Calculated properties

crystal, symmetry, case, theory, remark, result, measured
AlB2-type ZrB2, P6/mmm, -, BLYP, -, formation energy per atom -0.90 eV atom⁻¹, "formation enthalpy -78 kcal/mol, or -1.13 eV/atom (C32, 298 K)"
Heusler Pd₂ZrAl, -, -, PBE+D3, -, a-axis lattice constant 6.384 Å, "a = 6.394 Å (polycrystal, powder X-ray diffraction)"
montebrasite (LiAl(PO₄)(OH)), -, on the r2SCAN+D4 structure, DFT-r2SCAN, "of the electrons alone, at long wavelengths", refraction index 1.63; birefringence 0.0289, "refractive index 1.629 (at 589 nm, middle principal value)"
Ba1 Mn1 O3, "P6₃mc, No. 186", on the r2SCAN+U structure, DFT-HSE06, on the structure from r²SCAN+U, optical permittivity ε_opt 4.54, -